Simulation summary

strontium zirconium trioxide (No. 221), pressurized to 12 GPa | SevenNet-l3i5 (machine-learned potential) | shear modulus (Hill average): 96.45 GPa | Young's modulus (Hill average): 249.2 GPa | elastic constant C11: 406.1 GPa | elastic constant C12: 96.48 GPa | elastic constant C44: 69.59 GPa | Poisson's ratio (Hill average): 0.292; vs experiment: SrZrO3 (Pnma) at ambient pressure: Poisson's ratio 0.25; SrZrO3 (perovskite, Pnma) at ambient pressure: Young's modulus 170 GPa
Li4 Sr1 (No. 194), -2.4% uniaxial deformation along [0001] | PBE | density of states within about 0.4 eV of the Fermi level: 0.631 states/eV per atom | energy relative to the unstrained cell: 1.189 meV/atom | uniaxial stress, positive in tension: -0.592 GPa
rock salt mercury(II) telluride (No. 225), initial structure: rock salt | rSCAN | volume: 28.4 Å³/atom; vs experiment: HgTe (F-43m): volume 34.01 Å³/atom (diffraction)
ZrRh3B2 (P6/mmm) | optB88-vdW (remark: doubtful: it includes the strain energy of another functional's geometry) | formation energy: -0.60 eV/atom
HfNbNi2 (P4/mmm) | LDA | density of states at the Fermi level: 1.032 states/eV per atom
ordered Zr₀.₇₅Hf₀.₂₅O₂ (No. 25), -0.75% uniaxial deformation along [100] | SevenNet-l3i5 (machine-learned potential) | volume: 11.6 Å³/atom
Al1 As3 Ga1 In1 (No. 156) | PET-MAD-S 1.6 (machine-learned potential) | shear modulus (Hill average): 33.38 GPa | Young's modulus (Hill average): 84.85 GPa | elastic constant C11: 111.3 GPa | elastic constant C12: 38.51 GPa | elastic constant C13: 33.05 GPa | elastic constant C33: 123.9 GPa
In1 P2 Tl1 (No. 160), (112̄0) in-plane biaxial strain of +2% | HSE06 (remark: doubtful: the step to a band edge, which was taken from another method's bands, may not hold here) | calculated band gap: 0.00 eV
yttrium platinum bismuth (No. 216), +0.8% uniaxial deformation along [001] | LDA | calculated band gap: 0.00 eV
Mg6 Se5 Te1 (No. 156) | PBE | lowest optical phonon at the zone centre (negative if imaginary): 27.86 cm⁻¹ | mean electronic relative permittivity: 4.851 | long-wavelength refractive index (mean over directions): 2.203
anatase titanium(IV) oxide (No. 141), (100) in-plane biaxial strain of +1.5% | GFN1-xTB (tight binding) | energy relative to the unstrained cell: 1.553 meV/atom | mean in-plane stress, positive in tension: 1.581 GPa
Au2 Hf1 (No. 139), pressurized to 4 GPa | MACE-MPA-0 (machine-learned potential) (remark: without LO-TO splitting) | highest zone-center phonon frequency: 154 cm-1
C1 Ge4 Si5 (No. 119), (001) in-plane biaxial strain of +1% | PBE | lattice constant a: 3.814 Å | lattice constant c: 26.71 Å | density: 3.786 g/cm³ | mean distance to the nearest neighbour: 2.308 Å | shortest distance from Ge to its first shell of neighbours: 2.379 Å | longest distance from Ge to its first shell of neighbours: 2.387 Å
Fe1 Li1 P1 (No. 129) | PBEsol (remark: doubtful: it includes the strain energy of another functional's geometry) | formation energy: -0.69 eV/atom
Ni1 Pd1 Pt2 Si4 (No. 6), pressurized to 8 GPa | r2SCAN | longest distance from Pt to its first shell of neighbours: 2.871 Å | change in volume: -3.912 %
Al1 O6 Ru1 Sb2 (No. 12) | PET-OMat-S (machine-learned potential) | volume: 12.2 Å³/atom
Mn3 Ni1 (No. 221) | PBE (remark: not the ground state) | density: 8.681 g/cm³ | mean distance to the nearest neighbour: 2.473 Å | lattice constant a: 3.497 Å | mean distance from the Mn site to its 12 nearest neighbours: 2.473 Å
orthorhombic SrSnO3 (Pnma) | r2SCAN | density: 6.338 g/cm³ | mean distance to the nearest neighbour: 2.155 Å | lattice constant a: 5.740 Å | lattice constant b: 8.101 Å | lattice constant c: 5.732 Å | shortest distance from Sn to another atom: 2.063 Å; vs experiment: density 6.434 g/cm³ (perovskite, from unit-cell volume), a = 5.705, b = 8.068, c = 5.704 Å (powder XRD, on the paper's own axes)
Se1 Si1 Sr3 (No. 156), pressurized to 2 GPa | PBE+D3(BJ) | hole mass (harmonic mean over directions): 0.394 m_e
Al1 Ga5 N6 (No. 8), +4.5% (100) biaxial strain, out-of-plane dimension fixed | HSE06@PBE | calculated smallest direct gap: 2.397 eV
tetragonal sodium metaniobate (No. 127) | SevenNet-0 (machine-learned potential) | energy relative to the Pm-3m structure: -13.87 meV/atom
Cr1 Na1 O4 Y1 (No. 57) | r2SCAN | net magnetic moment: 0.29 μB/atom
W2S3Te (Imm2), +2.4% biaxial strain in the (010) plane, other dimensions held | PBE+D3(BJ) | mean electron effective mass: 0.41 m_e
CrVTe4 (P2/m) | vdW-DF-cx | density of states within about 0.2 eV of the Fermi level: 0.753 states/eV per atom | spin polarisation near the Fermi level: 68.58 % | largest spin moment on one atom: 2.727 μB